Computed values

When ZnTe (space group P6422) is calculated with vdW-DF2, the computed energy gap is 0.00 eV. In the lab, ZnTe (F-43m) shows a band gap of 2.39 eV (2 K). We ran SOGGA on IrAu3 (space group Pm-3m) and found that its heat of formation is 0.35 eV per atom.